DFT results

V2OH2F2 (C2/c)
functional: PET-OMat-S (machine-learned potential)
average volume per atom: 11.7 Å3/atom

α-Ga2O3 (R-3c)
functional: r²SCAN
average volume per atom: 9.7 Å3/atom
experimental value: Ga2O3 (C2/m): volume = 10.44 Å³/atom (273 K, diffraction)

Y2CrFe3Co2C2 (No. 69)
functional: PET-OMat-S (machine-learned potential)
average volume per atom: 12.4 Å3/atom

InSnAu4Sb2Bi4 (No. 6)
functional: HSE06
average volume per atom: 27.2 Å3/atom

Rb2PdSSe (No. 8)
functional: PBEsol
average volume per atom: 27.2 Å3/atom

gamma-MoNi3
functional: PET-OMat-S (machine-learned potential)
average volume per atom: 11.8 Å3/atom
experimental value: volume = 11.90 Å³/atom (diffraction)

Al2Si2SO5 (No. 8)
functional: r²SCAN
average volume per atom: 11.8 Å3/atom

TiNbVSn (No. 216)
functional: PBEsol
average volume per atom: 16.5 Å3/atom

TiRhCu (Cmcm)
functional: r²SCAN
average volume per atom: 14.2 Å3/atom

TiW2NbO8 (Cmmm)
functional: PBEsol
average volume per atom: 11.0 Å3/atom

hexagonal ZrO
functional: PBEsol
average volume per atom: 12.6 Å3/atom
experimental value: ZrO (Fm-3m): volume = 12.33 Å³/atom (diffraction)

W2S5O (No. 139)
functional: PET-OMAD-S (machine-learned potential)
average volume per atom: 22.6 Å3/atom

La3BiSe2 (No. 164)
functional: PBEsol
average volume per atom: 29.8 Å3/atom

pyrochlore Cd2Ta2O7
functional: PBEsol
average volume per atom: 12.8 Å3/atom
experimental value: volume = 12.71 Å³/atom (diffraction)

CaZn (Pm-3m)
functional: PBEsol
average volume per atom: 23.6 Å3/atom

Ti7Co6 (No. 166)
functional: r²SCAN
average volume per atom: 13.2 Å3/atom